{"formula": "Se", "sg": "P3121", "case": "+0.75% shear strain between [11-20] and [0001]", "experiment": "unstrained Se (P3221): smallest direct gap 1.95 eV (at an unstated temperature)", "xc": "HLE16", "theoretical direct gap Eg,dir [eV]": 0.854}